Computed values

We ran r²SCAN+rVV10 on the (301) surface of TiNb2 [P21/m] and found that its electron work function is 3.79 eV.
When Li3Ti8Co3Ni6Sn8 [R3m, No. 160] is calculated with r²SCAN+rVV10, the bulk modulus K is 139 GPa.
We ran r²SCAN+U+rVV10 on Hg2Ni3O8 [C2/m] and found that its net magnetic moment μ is 0.00 Bohr magnetons per atom.
We ran r2SCAN on BaSrRuH6 [F-43m, No. 216] and found that its mean atomic volume is 13.3 Å3/atom.
We ran rev-vdW-DF2 on PtSe [R-3m, No. 166] and found that its theoretical density is 10.82 g/cm^3 and its DOS at the Fermi level is 0.611 per eV per atom.
When Ta2VO6 [P42/mnm] is calculated with r2SCAN, the lowest optical phonon frequency ω_opt(Γ) is 47 cm-1.
When rock-salt ytterbium(II) oxide is calculated with r2SCAN, the bulk modulus K is 132 GPa. Measurements on it find a bulk modulus of 130 GPa (give or take 10, by x-ray diffraction under pressure).
When the TiGeF6 (11-1) surface [Cc, No. 9] is calculated with r2SCAN, the surface energy σ is 0.20 J m-2.